Calculated properties

Task: estimate the optB88-vdW result for rhombohedral Sn₂Si₅C₂Ge₅ in R3m, no. 160 (+1% uniaxial deformation along [0001]).
Answer: density of states within about 0.4 eV of the Fermi energy 0.103 states/eV per atom

Task: estimate the PBEsol result for AlGa2N3 in Cmc21 (+3.6% uniaxial strain along [010]).
Answer: distance from N to its farthest first-shell neighbor 1.973 angstrom and average transverse strain -0.840 %

Q: What does PBE give for fcc Fe (remark: not the ground state)?
A: The density of states within about 0.2 eV of the Fermi energy is 1.486 states/eV per atom, the mean Fermi velocity ⟨v_F⟩ is 3.761 10⁵ m/s, the electron spin polarization in an energy window around E_F is 13.78 %, the Hill shear modulus is 139.6 GPa, the Young's modulus (Voigt–Reuss–Hill average) is 343.3 GPa and the c11 is 336.5 GPa.
As measured, it has a Young's modulus of 120 GPa (austenite (fcc), 1185 K, dynamic technique) and a C11 of 154 GPa (γ (fcc), single crystal, 1428 K, adiabatic, approximate). As measured, Fe (bcc, Im-3m) has a shear modulus of 81.6 GPa.

Task: estimate the r²SCAN result for hexagonal TiAs in P6₃/mmc, no. 194.
Answer: density of states within about 0.2 eV of the Fermi energy 0.467 states/eV per atom

Task: estimate the PBE result for CsLiTa2O6 in Pmm2.
Answer: hole effective mass m_h* harmonically averaged over directions 1.451 m_0

Task: estimate the LDA result for tetragonal Co₆ZnGeC₂ in P4/mmm, no. 123 (biaxially strained by -1.6% in the (001) plane).
Answer: ε_zz (z normal to the (001) plane) 1.204 %

Q: What does PBEsol give for IrCo2 in P-3m1?
A: The net spin moment is 1.06 μ_B/atom.

Task: estimate the PBE result for rhombohedral ScLuBiAlO₆ in R3, no. 146.
Answer: volume per atom 12.5 Å³ per atom

Task: estimate the r²SCAN result for triclinic Na₂CrI₆O₁₈ in P1̄, no. 2.
Answer: net spin moment 0.07 μ_B/atom

Q: What does PBE give for orthorhombic ordered Hf₀.₂₅Zr₀.₇₅O₂ in Immm, no. 71?
A: The hole effective mass m_h* harmonically averaged over directions is 1.967 m_0, the Hill shear modulus is 94.66 GPa, the Young's modulus (Voigt–Reuss–Hill average) is 245.0 GPa, the Poisson's ratio ν_H in the Hill approximation is 0.294 and the v_L (polycrystal) is 7.255 km s⁻¹.

Task: estimate the AM05 result for NiW2 in Fm-3m.
Answer: density of states within about 0.2 eV of the Fermi energy 1.244 states/eV per atom and mean Fermi velocity ⟨v_F⟩ 3.862 10⁵ m/s

Task: estimate the PBEsol result for MnZnC2O6 in R-3 (remark: doubtful).
Answer: hole effective mass m_h* harmonically averaged over directions 3.357 m_0

Q: What does PET-OMAD-S (machine-learned potential) give for tetragonal TiMoRu₂ in P4/mmm, no. 123 (+3% uniaxial deformation along [001])?
A: The volume per atom is 14.3 Å³ per atom.

Q: What does PBE+D3(BJ) give for trigonal SnWS₂Se₂ in P3m1, no. 156?
A: The density of states at the Fermi level is 0.243 states/eV per atom.

Q: What does PBE give for tetragonal BaCaHf₂O₆ in I4̄2m, no. 121 (remark: doubtful)?
A: The hole effective mass m_h* harmonically averaged over directions is 1.343 m_0.

Task: estimate the LDA result for Cu in Fm-3m (at 2.5 GPa).
Answer: density of states within about 0.2 eV of the Fermi energy 0.283 states/eV per atom and mean Fermi velocity ⟨v_F⟩ 11.36 10⁵ m/s

Task: estimate the r²SCAN result for MgZnO2 in P3m1 (-2% biaxial strain in the (10-10) plane).
Answer: CBM effective mass 0.33 m_0

Task: estimate the WC result for an isolated sheet of MoPtS₄.
Answer: work function φ 5.43 eV

Task: estimate the PET-MAD-S 1.6 (machine-learned potential) result for orthorhombic ordered GeS₀.₂Se₀.₈ in Immm, no. 71.
Answer: volume per atom 21.9 Å³ per atom

Task: estimate the PBE result for tetragonal perovskite SrZrO₃ (-1% uniaxial deformation along [110]).
Answer: CBM effective mass 0.70 m_0

Q: What does r²SCAN give for Sr2SbTaO6 in I4/m?
A: The calculated minimum direct band gap is 2.079 eV.

Q: What does MACE-MPA-0+D3(BJ) (machine-learned potential) give for tetragonal NaSbO₃ in P4/mbm, no. 127?
A: The E_form is -1.80 eV/atom.

Task: estimate the TPSS result for spinel CdAl₂O₄ in Fd3̄m, no. 227 (remark: doubtful: it includes the strain energy of another functional's geometry).
Answer: E_form -2.52 eV/atom
Experiment gives it a formation enthalpy of -1917 kJ/mol (298 K, Kubaschewski's thermochemical tables).

Task: estimate the LDA result for orthorhombic TiBi₂S₆ in Fdd2, no. 43 (+1.5% (001) biaxial strain, out-of-plane dimension fixed) (remark: doubtful: it relaxed to a cell whose proportions differ from the given one's by over 8%).
Answer: strain energy E_s 1.449 meV atom⁻¹ and average in-plane stress (tensile positive) 0.529 GPa